Calculated properties

crystal, symmetry, case, functional, remark, result, measured
CdSnHg2Se4, Pmmm, -, MACE-MPA-0 (machine-learned potential), -, average volume per atom 25.1 Å³/atom, -
Cs2AuInI6, P4/mmm, -, PET-OMAD-S (machine-learned potential), -, arithmetic mean of the Voigt and Reuss shear moduli 11.29 GPa; VRH-averaged elastic modulus E 29.26 GPa; C11 46.69 GPa; C12 12.71 GPa; C13 13.55 GPa; C33 42.71 GPa, -
Ge2SSe, Amm2, -, DFT-LDA, doubtful: the gap is so narrow that the bands may be crossed or inverted, calculated lowest direct band-gap energy E_dir 0.617 eV, "Ge2SSe (alloy, Pnma): smallest direct gap 1.38 eV (polarised absorption and photoreflectance)"
TiNbNO3, P21, -, SCAN, doubtful: it includes the strain energy of another functional's geometry, formation energy from the elements -2.57 eV per atom, -
rutile MgF2, -, biaxially strained by +2% in the (001) plane, DFT (PBE), -, strain perpendicular to the (001) plane -1.124 %, -
AuMn, Pm-3m, -, DFT (PBEsol), not the ground state, formation energy from the elements 0.08 eV per atom, -
TiO2, P3121, -, DFT (PBEsol), -, average volume per atom 19.6 Å³/atom, TiO2 (P42/mnm): volume 10.41 Å³/atom (diffraction)
B2 CuZr, -, biaxially strained by -1% in the (111) plane, EAM (force field), -, strain energy E_s 2.684 meV/atom; mean in-plane normal stress in the tension-positive convention -2.625 GPa, -
PbGeZr2O6, P4/mmm, -, SevenNet-l3i5 (machine-learned potential), -, lowest zone-centre optic mode frequency (negative when imaginary) -230.9 cm^-1, -
AlB5N6, P-62m, -1.5% uniaxial strain along [1-100], PBE+D3(BJ), -, calculated band gap 3.81 eV, -
TiVO4, P-421m, -, DFT (PBEsol), -, average volume per atom 10.0 Å³/atom, -
PtSe, -, two-dimensional (2D) nanosheet, r2SCAN+rVV10, -, DOS within ~0.2 eV of E_F 0.572 states/eV per atom, -